First-principles data

HfZrAuCu [Cmm2] was studied in HSE06, where its volume per atom equals 18.5 Å^3/atom.

Ta2CrRu [Fm-3m] was studied in r2SCAN, where its volume per atom equals 15.2 Å^3/atom.

Within HSEsol, Sr4IrAu [P4/mmm] is found to have a volume per atom of 33.1 Å^3/atom.

Within PET-OMAD-S (machine-learned potential), TaWMoRu [F-43m] is found to have a volume per atom of 15.4 Å^3/atom.

Within GFN1-xTB (tight binding), Sn4SiGe5 [Imm2] is found to have a volume per atom of 27.1 Å^3/atom.

AgCNS [C2/c] (pressure: 16 GPa) was studied in PET-MAD-S 1.6+D3(BJ) (machine-learned potential), where its volume per atom equals 13.0 Å^3/atom. In the lab, AgCNS (C2/c) at ambient pressure shows a volume of 17.71 Å³/atom (diffraction).

Within PBEsol, HfZrAuAg [P4mm] is found to have a volume per atom of 19.1 Å^3/atom.

Ir2MnGa [P4/mmm] was studied in PBEsol, where its volume per atom equals 13.6 Å^3/atom.

Within vdW-DF3-opt2, Ag2CdSiTe4 [I-42m] is found to have a volume per atom of 31.2 Å^3/atom.

Within PBEsol, AlBN2 [P-4m2] ((001) biaxial strain, ε = -1%) is found to have a volume per atom of 7.9 Å^3/atom.

Al2PSb [R3m] was studied in optB86b-vdW, where its volume per atom equals 25.0 Å^3/atom.

In5P2As3 [I-4m2] was studied in PET-OMAD-S (machine-learned potential), where its volume per atom equals 27.1 Å^3/atom.

Within r2SCAN, TiNi5 [Cmmm] (uniaxial [001] strain of -3%) is found to have a volume per atom of 11.0 Å^3/atom.

Y2AuAg [Fm-3m] was studied in optPBE-vdW, where its volume per atom equals 23.7 Å^3/atom.

Within PBEsol, In2GaAs2Sb [P-3m1] is found to have a volume per atom of 22.8 Å^3/atom.

Within SevenNet-l3i5 (machine-learned potential), L11 PdAg [R-3m] is found to have a volume per atom of 16.6 Å^3/atom.